DFT results

formula; symmetry; method; remark; result; measured
Sr3Ga2Sb4; C2/c; r2SCAN+rVV10; -; "phonon cutoff frequency 213 cm-1; highest zone-centre LO frequency 213 cm-1; mean phonon frequency 112 cm-1; Debye temperature θ_D from the average phonon frequency 214 K; largest phonon band gap 9 cm-1; zero-point vibrational energy (ZPVE) 20.8 meV/atom"; -
CsFe2F6; Pnma; r2SCAN+U; -; "phonon cutoff frequency 579 cm-1; highest zone-centre LO frequency 568 cm-1; mean phonon frequency 243 cm-1; Debye temperature θ_D from the average phonon frequency 465 K; largest phonon band gap 0 cm-1; zero-point vibrational energy (ZPVE) 45.1 meV/atom"; -
Cs3Pb2(CO3)3I; C2/m; r²SCAN; -; "phonon cutoff frequency 1496 cm-1; highest zone-centre LO frequency 1495 cm-1; mean phonon frequency 420 cm-1; Debye temperature θ_D from the average phonon frequency 806 K; largest phonon band gap 376 cm-1; zero-point vibrational energy (ZPVE) 78.2 meV/atom"; -
Er3Al5O12; Ia-3d; r²SCAN; -; "phonon cutoff frequency 880 cm-1; mean phonon frequency 432 cm-1; Debye temperature θ_D from the average phonon frequency 828 K; largest phonon band gap 39 cm-1; zero-point vibrational energy (ZPVE) 80.3 meV/atom; specific heat at constant volume at 298 K 0.418 kJ/(kg K)"; Debye temperature = 630 K
Sr3IrO6; R-3; r²SCAN; -; "phonon cutoff frequency 703 cm-1; mean phonon frequency 305 cm-1; Debye temperature θ_D from the average phonon frequency 585 K; largest phonon band gap 80 cm-1; zero-point vibrational energy (ZPVE) 56.7 meV/atom; specific heat at constant volume at 298 K 0.368 kJ/(kg K)"; -
NaCl·2H2O; P21/c; r2SCAN+rVV10; -; "phonon cutoff frequency 3690 cm-1; highest zone-centre LO frequency 3690 cm-1; mean phonon frequency 955 cm-1; Debye temperature θ_D from the average phonon frequency 1832 K; largest phonon band gap 1820 cm-1; zero-point vibrational energy (ZPVE) 177.6 meV/atom"; -
CaCr2F12; P-1; r2SCAN+U+rVV10; -; "phonon cutoff frequency 793 cm-1; highest zone-centre LO frequency 793 cm-1"; -
Ni2F5; C2/m; r2SCAN+U; "has imaginary modes; may be too low, without LO-TO splitting"; phonon cutoff frequency 777 cm-1; -
Tl2O; R-3m; r2SCAN+rVV10; -; "phonon cutoff frequency 410 cm-1; mean phonon frequency 117 cm-1; Debye temperature θ_D from the average phonon frequency 224 K; largest phonon band gap 37 cm-1; zero-point vibrational energy (ZPVE) 21.7 meV/atom; specific heat at constant volume at 298 K 0.170 kJ/(kg K)"; -
PbTiO3; P2/c; r²SCAN; -; "phonon cutoff frequency 916 cm-1; highest zone-centre LO frequency 915 cm-1; mean phonon frequency 317 cm-1; Debye temperature θ_D from the average phonon frequency 609 K; largest phonon band gap 162 cm-1; zero-point vibrational energy (ZPVE) 59.0 meV/atom"; PbTiO3 (P4mm): Debye temperature = 337 K (polycrystal, calorimetric, specific heat)
Tl3BiO3; P21/m; r2SCAN+rVV10; -; "phonon cutoff frequency 506 cm-1; highest zone-centre LO frequency 506 cm-1"; -
CaRuO3; Pnma; r²SCAN; may be too low, without LO-TO splitting; phonon cutoff frequency 616 cm-1; -
TbN; Fm-3m; r²SCAN; -; "phonon cutoff frequency 567 cm-1; highest zone-centre LO frequency 504 cm-1; mean phonon frequency 267 cm-1; Debye temperature θ_D from the average phonon frequency 512 K; largest phonon band gap 0 cm-1; zero-point vibrational energy (ZPVE) 49.6 meV/atom"; -
Sb8Se9S3; P-1; r2SCAN+rVV10; -; "phonon cutoff frequency 320 cm-1; highest zone-centre LO frequency 320 cm-1; mean phonon frequency 129 cm-1; Debye temperature θ_D from the average phonon frequency 248 K; largest phonon band gap 28 cm-1; zero-point vibrational energy (ZPVE) 24.0 meV/atom"; -
RuIrO4; I41md; r²SCAN; may be too low, without LO-TO splitting; phonon cutoff frequency 738 cm-1; -
Cu2MgO4; R3m; r²SCAN; may be too low, without LO-TO splitting; phonon cutoff frequency 671 cm-1; -
Na2Mn(SO4)2·4H2O; P21/c; r2SCAN+U; -; "phonon cutoff frequency 3539 cm-1; highest zone-centre LO frequency 3539 cm-1; mean phonon frequency 842 cm-1; Debye temperature θ_D from the average phonon frequency 1616 K; largest phonon band gap 1637 cm-1; zero-point vibrational energy (ZPVE) 156.7 meV/atom"; -
Ba2Cu2NiF12; P-1; r2SCAN+U; -; "phonon cutoff frequency 568 cm-1; highest zone-centre LO frequency 556 cm-1; mean phonon frequency 262 cm-1; Debye temperature θ_D from the average phonon frequency 503 K; largest phonon band gap 33 cm-1; zero-point vibrational energy (ZPVE) 48.8 meV/atom"; -
Tl2TiCl6; Fm-3m; r2SCAN+rVV10; -; "phonon cutoff frequency 381 cm-1; highest zone-centre LO frequency 380 cm-1; mean phonon frequency 143 cm-1; Debye temperature θ_D from the average phonon frequency 274 K; largest phonon band gap 52 cm-1; zero-point vibrational energy (ZPVE) 26.6 meV/atom"; -
V2O5; C2/m; r2SCAN+rVV10; -; "phonon cutoff frequency 1103 cm-1; highest zone-centre LO frequency 1100 cm-1; mean phonon frequency 425 cm-1; Debye temperature θ_D from the average phonon frequency 814 K; largest phonon band gap 0 cm-1; zero-point vibrational energy (ZPVE) 79.0 meV/atom"; -
SrZr4(PO4)6; R-3; r²SCAN; -; "phonon cutoff frequency 1232 cm-1; highest zone-centre LO frequency 1232 cm-1; mean phonon frequency 484 cm-1; Debye temperature θ_D from the average phonon frequency 929 K; largest phonon band gap 322 cm-1; zero-point vibrational energy (ZPVE) 90.1 meV/atom"; -
Y2Be2FeSi2O10; P21/c; r2SCAN+U; -; "phonon cutoff frequency 1105 cm-1; highest zone-centre LO frequency 1093 cm-1; mean phonon frequency 481 cm-1; Debye temperature θ_D from the average phonon frequency 923 K; largest phonon band gap 51 cm-1; zero-point vibrational energy (ZPVE) 89.5 meV/atom"; -
BaGe2; Pnma; r²SCAN; -; "phonon cutoff frequency 289 cm-1; mean phonon frequency 118 cm-1; Debye temperature θ_D from the average phonon frequency 226 K; largest phonon band gap 66 cm-1; zero-point vibrational energy (ZPVE) 21.9 meV/atom; specific heat at constant volume at 298 K 0.256 kJ/(kg K)"; -
Tl3SbS3; R3m; r2SCAN+rVV10; -; "phonon cutoff frequency 343 cm-1; highest zone-centre LO frequency 332 cm-1; mean phonon frequency 116 cm-1; Debye temperature θ_D from the average phonon frequency 223 K; largest phonon band gap 83 cm-1; zero-point vibrational energy (ZPVE) 21.7 meV/atom"; -
Cs2CoSiO4; Cmc21; r2SCAN+U; -; "phonon cutoff frequency 974 cm-1; highest zone-centre LO frequency 972 cm-1; mean phonon frequency 331 cm-1; Debye temperature θ_D from the average phonon frequency 635 K; largest phonon band gap 255 cm-1; zero-point vibrational energy (ZPVE) 61.5 meV/atom"; -
CuSO4; Pnma; r²SCAN; -; "phonon cutoff frequency 1275 cm-1; highest zone-centre LO frequency 1275 cm-1; mean phonon frequency 490 cm-1; Debye temperature θ_D from the average phonon frequency 939 K; largest phonon band gap 181 cm-1; zero-point vibrational energy (ZPVE) 91.1 meV/atom"; -
Pb15TiO17; Pmm2; r2SCAN+rVV10; -; "phonon cutoff frequency 846 cm-1; highest zone-centre LO frequency 791 cm-1; mean phonon frequency 236 cm-1; Debye temperature θ_D from the average phonon frequency 452 K; largest phonon band gap 102 cm-1; zero-point vibrational energy (ZPVE) 43.9 meV/atom"; -
ZnBeTe2; Pmn21; r2SCAN+rVV10; -; "phonon cutoff frequency 487 cm-1; highest zone-centre LO frequency 487 cm-1; mean phonon frequency 202 cm-1; Debye temperature θ_D from the average phonon frequency 387 K; largest phonon band gap 182 cm-1; zero-point vibrational energy (ZPVE) 37.5 meV/atom"; -
SrAl2C2; P-3m1; r²SCAN; -; "phonon cutoff frequency 704 cm-1; highest zone-centre LO frequency 704 cm-1; mean phonon frequency 379 cm-1; Debye temperature θ_D from the average phonon frequency 728 K; largest phonon band gap 0 cm-1; zero-point vibrational energy (ZPVE) 70.6 meV/atom"; -
TaRu3; Pm-3m; r²SCAN; -; "phonon cutoff frequency 227 cm-1; mean phonon frequency 149 cm-1; Debye temperature θ_D from the average phonon frequency 286 K; largest phonon band gap 0 cm-1; zero-point vibrational energy (ZPVE) 27.7 meV/atom; specific heat at constant volume at 298 K 0.197 kJ/(kg K)"; -
BiZnO2F; P4mm; r2SCAN+rVV10; -; "phonon cutoff frequency 622 cm-1; highest zone-centre LO frequency 556 cm-1; mean phonon frequency 273 cm-1; Debye temperature θ_D from the average phonon frequency 524 K; largest phonon band gap 0 cm-1; zero-point vibrational energy (ZPVE) 50.8 meV/atom"; -
glaserite-type Na3Fe(PO4)2; -; r2SCAN+U; -; "phonon cutoff frequency 1176 cm-1; mean phonon frequency 432 cm-1; Debye temperature θ_D from the average phonon frequency 828 K; largest phonon band gap 314 cm-1; zero-point vibrational energy (ZPVE) 80.3 meV/atom; specific heat at constant volume at 298 K 0.782 kJ/(kg K)"; -